Calculated properties

At the r2SCAN level, Pt4Ru4Sb [Pmma] shows a total magnetic moment per atom of 0.00 μ_B/atom.
At the r2SCAN level, PtNiLa2O6 [R-3] shows a ΔEf of -2.37 eV per atom.
At the r2SCAN+rVV10 level, WLi3O3F3 [I4/mmm] shows a calculated bandgap energy of 1.12 eV.
At the r2SCAN+rVV10 level, LiBS2 [I-42d] shows a volume of 14.6 Å³ per atom.
According to r2SCAN, Mg6Cu16Si7-type Ni16Nb6Ge7 has a volume of 12.6 Å³ per atom.
According to r2SCAN+rVV10, Tl3SbTe4 [I-43m] has a shear modulus of 4 GPa and a Young's modulus E of 11 GPa.
According to r2SCAN, Cs2YF5 [P4/mmm] has a ΔEf of -3.67 eV per atom.
According to r2SCAN+rVV10, AlAcCl6 [R3] has a volume of 25.5 Å³ per atom.
At the r2SCAN+U level, MnPoO3 [Pnma] shows a volume of 13.1 Å³ per atom.
According to r2SCAN+rVV10, La2TeBr2 [R-3m] has a total magnetic moment per atom of 0.00 μ_B/atom.
At the rev-vdW-DF2 level, Ta2Se [P4/nmm] shows a ΔEf of -0.46 eV per atom.
At the HSE06 level, PdCsF3 [Pm-3m] shows a largest local moment of 1.40 μ_B and a volume magnetization μ0M of 0.00 T.
At the r2SCAN level, ScSmSb [I4/mmm] shows a volume of 27.3 Å³ per atom.
According to r2SCAN, AgF3 [C2/c] has a volume of 14.5 Å³ per atom.
According to r2SCAN+U, VBrCl [I41md] has a maximum spin polarization of the current over all directions of 0.0 %, a largest altermagnetic band splitting of 0.00 eV, an average AM spin splitting of 0.000 eV and an energy of the lowest non-altermagnetic order relative to the lowest altermagnetic order of -0.2 meV per magnetic atom.
At the r2SCAN level, Fe2HfSi2 [Pbcm] shows a theoretical density of 8.75 g cm⁻³, an energy relative to competing phases of -24 meV atom⁻¹, a cohesive energy Ec of 5.54 eV per atom and a D(EF) of 0.49 per eV per atom.
At the r2SCAN+rVV10 level, RhBaN [P63/mmc] shows a ΔEf of -0.57 eV per atom.
At the G0W0 from r2SCAN (with r2SCAN's spin-orbit coupling added) level, Rb2LiTaO4 [I-4] shows a minimum vertical band gap from one-shot GW with spin-orbit coupling of 6.78 eV and a calculated minimum direct gap minus fundamental gap from G0W0 with spin-orbit coupling of 0.00 eV.
According to r2SCAN, BiAuNa2 [P63/mmc] has a volume of 26.6 Å³ per atom.
According to r2SCAN, TaUBiO6 [P-1] (remark: the magnetic order is undecided) has a largest local moment of 1.70 μ_B, a volume magnetization μ0M of 0.19 T and a magnetic energy difference ΔE = E_other − EFM (lowest-energy other order) of 1 meV per magnetic atom.
According to r2SCAN+U, Sc2O3 [Immm] (no spin) has a volume of 12.5 Å³ per atom. In experiments on Sc2O3 (Ia-3), the volume is 11.96 Å³/atom (diffraction).
At the r2SCAN+rVV10 level, InTlO2Cl2 [P2/c] shows a calculated bandgap energy of 1.81 eV.
According to r2SCAN+D4, AgCNO [Cmcm] has a total magnetic moment per atom of 0.00 μ_B/atom.
According to HSE06, ScLuO3 [Pnma] has a calculated bandgap energy of 6.45 eV.
At the r2SCAN+rVV10 level, AlZn2LiTe4 [I-42m] shows a ΔEf of -0.67 eV per atom.
According to HSEsol, Y2CaSe4 [C2/m] has a volume of 28.1 Å³ per atom.
According to r2SCAN, In2Au7Pt [Amm2] has a ΔEf of -0.14 eV per atom.
At the PBE level, V3B2C2 [R-3m] shows a ΔEf of -0.56 eV per atom.
At the r2SCAN with spin-orbit coupling level, AuBr [P42/ncm] shows a r2SCAN spin splitting at the valence band maximum of 0.000 meV, a Rashba parameter at the VBM (r2SCAN) of 0.00 eV Å, a spin splitting at the bottom of the conduction band with the r2SCAN meta-GGA of 0.000 meV, a CBM Rashba splitting parameter calculated with r²SCAN of 0.00 eV Å and a r2SCAN VBM valley splitting of 0.000 meV.
At the r2SCAN+rVV10 level, inverse spinel In2MgS4 [Imma] shows a ΔEf of -1.05 eV per atom.
According to PBE, Al3Pt5 [Cmmm] has a volume of 14.9 Å³ per atom.
At the r2SCAN+rVV10 with independent particles and HSE06's gap, at long wavelengths level, Cd2GeSiAs4 [I-4] (gap: HSE06, wavelength: 827, thickness: 500) shows a static refractive index in the independent-particle approximation of 3.42 and a long-wavelength birefringence in the independent-particle approximation of 0.020.